{"formula": "monoclinic Pt₂ZrTiS₄Se₄", "sg": "C2/m", "xc": "SevenNet-0+D3(BJ) (machine-learned potential)", "mean atomic volume [Å^3/atom]": 20}
{"formula": "monoclinic GaAlSb₂", "sg": "P2/m", "xc": "DFT-LDA", "mean atomic volume [Å^3/atom]": 29}
{"formula": "rhombohedral Al₄TeSeS₂", "sg": "R3m", "case": "4 GPa", "xc": "r²SCAN+rVV10+SOC", "mean atomic volume [Å^3/atom]": 23}
{"formula": "Mo2ReSSe5", "sg": "Cm", "case": "-0.8% biaxial strain in the (001) plane", "xc": "rVV10", "mean atomic volume [Å^3/atom]": 20}
{"formula": "monoclinic dilead trioxide (Pb₂O₃)", "sg": "P2₁/c", "case": "+3% strain applied along the [100] axis", "xc": "DFT (PBEsol)", "mean atomic volume [Å^3/atom]": 16, "expt.": "unstrained Pb2O3 (P21/c): volume = 15.28 Å³/atom (diffraction)"}
{"formula": "orthorhombic Br₃F", "sg": "Cmc2₁", "case": "6 GPa", "xc": "r²SCAN+D4", "mean atomic volume [Å^3/atom]": 22}
{"formula": "monoclinic Hf₄NbVC₆", "sg": "C2/m", "xc": "r²SCAN+rVV10+SOC", "mean atomic volume [Å^3/atom]": 12}
{"formula": "orthorhombic LaAuOS", "sg": "Cmme", "xc": "HSE06 hybrid DFT", "mean atomic volume [Å^3/atom]": 20}
{"formula": "TiCu2Al", "sg": "Fm-3m", "case": "-3% uniaxial strain along [110]", "xc": "HSE06 hybrid DFT", "mean atomic volume [Å^3/atom]": 13, "expt.": "unstrained TiCu2Al (Fm-3m): volume = 13.66 Å³/atom (diffraction)"}
{"formula": "Mo3WO8", "sg": "Pm-3m", "xc": "optB88-vdW", "remark": "doubtful: a missing or small moment may come from starting with too little spin, or none", "mean atomic volume [Å^3/atom]": 10}
{"formula": "cubic Ca₃Cd", "sg": "Pm-3m", "xc": "DFT (PBEsol)", "mean atomic volume [Å^3/atom]": 33}
{"formula": "tetragonal Mg₃AlN₃", "sg": "P4/mmm", "xc": "DFT (PBEsol)", "mean atomic volume [Å^3/atom]": 12}
{"formula": "cubic MgTiNi₄", "sg": "F-43m", "xc": "DFT (PBEsol)", "mean atomic volume [Å^3/atom]": 12}
{"formula": "orthorhombic GaAl₅P₆", "sg": "Pmm2", "xc": "DFT-LDA", "mean atomic volume [Å^3/atom]": 20}
{"formula": "orthorhombic HfGaAl", "sg": "Imma", "xc": "r2SCAN meta-GGA", "mean atomic volume [Å^3/atom]": 17}
{"formula": "triclinic BaBO₃", "sg": "P1", "xc": "SCAN+rVV10", "mean atomic volume [Å^3/atom]": 15}
{"formula": "Ti4CN2", "sg": "I-4m2", "xc": "HSEsol", "mean atomic volume [Å^3/atom]": 11}
{"formula": "Ga2O3", "sg": "Ia-3", "xc": "DFT (PBEsol)", "mean atomic volume [Å^3/atom]": 10, "expt.": "Ga2O3 (C2/m): volume = 10.44 Å³/atom (273 K, diffraction)"}
{"formula": "tetragonal Li₂GeMoN₄", "sg": "I-4", "xc": "HSE06 hybrid DFT", "mean atomic volume [Å^3/atom]": 12}
{"formula": "monoclinic Ag₂HgSnSTe₃", "sg": "Cm", "case": "6 GPa", "xc": "PET-OMat-S (machine-learned potential)", "mean atomic volume [Å^3/atom]": 28}
{"formula": "orthorhombic BiNO₂F₆", "sg": "Cmmm", "case": "3 GPa", "xc": "rVV10", "remark": "doubtful: it relaxed to a cell whose proportions differ from the given one's by over 8%", "mean atomic volume [Å^3/atom]": 13}
{"formula": "orthorhombic Co₆Zn₃Si₂Ge", "sg": "Cmmm", "case": "under biaxial strain of -1% in the (001) plane", "xc": "HSE12", "mean atomic volume [Å^3/atom]": 11}
{"formula": "orthorhombic Al₂ZrO₅", "sg": "Cmcm", "xc": "rigid-ion Morse (force field)", "mean atomic volume [Å^3/atom]": 11}
{"formula": "orthorhombic Al₂PAs", "sg": "Pmc2₁", "case": "2 GPa", "xc": "TM", "mean atomic volume [Å^3/atom]": 21}